Calculated properties

Q: What does SG4 give for Ca₂PtRhSi₂ [P2₁/m] (superlattice with 2/2 periodicity)?
A: The density of states within about 0.4 eV of the Fermi level is 0.513 states/eV per atom.

Q: What does HSE06 give for NbW₂Al [P4/mmm]?
A: The elastic constant C33 is 236.2 GPa, the elastic constant C44 is 160.9 GPa, the Poisson's ratio (Hill average) is 0.350, the longitudinal speed of sound in a polycrystal is 5.102 km/s, the transverse speed of sound in a polycrystal is 2.450 km/s and the elastic Debye temperature is 325.5 K.

Task: estimate the SOGGA result for Fe4RbKSe4 [P4/nmm] (2 + 2 superlattice).
Answer: net magnetic moment 1.2 μB per atom

Task: estimate the LDA result for Sc2TaNbN4 [R3m] (1 + 1 superlattice).
Answer: calculated band gap 0.0 eV

Q: What does r²SCAN give for VMoGe₄ [Cmmm] (superlattice with 1/1 periodicity)?
A: The density of states within about 0.4 eV of the Fermi level is 0.368 states/eV per atom.

Q: What does LDA give for HfNbS₂Te₂ [P3m1]?
A: The formation energy is -1.0 eV per atom.

Q: What does PBEsol give for La₄Pd₄CuAg [Pmmm] (superlattice with 1/1 periodicity)?
A: The density of states within about 0.4 eV of the Fermi level is 0.717 states/eV per atom.

Q: What does r²SCAN give for Ba₂Sr₂SbBiO [Cm] (superlattice with 2/2 periodicity)?
A: The mean electron effective mass is 0.24 electron masses.

Q: What does r²SCAN give for ReWTe₄ [P-6m2] (superlattice with 1/1 periodicity)?
A: The net magnetic moment is 0.2 μB per atom.

Task: estimate the MACE-MPA-0 (machine-learned potential) result for Gd₃InO [Pm-3m].
Answer: Poisson's ratio (Hill average) 0.278, longitudinal speed of sound in a polycrystal 4.128 km/s, transverse speed of sound in a polycrystal 2.290 km/s and elastic Debye temperature 266.4 K

Q: What does LDA give for zincblende GaN?
A: The volume is 11 Å³ per atom.
As measured, GaN (P63mc) has a volume of 11.52 Å³/atom (diffraction).

Q: What does LDA give for BaSr2CaIr4 [Pm] (1 + 1 superlattice)?
A: The density of states within about 0.4 eV of the Fermi level is 0.557 states/eV per atom.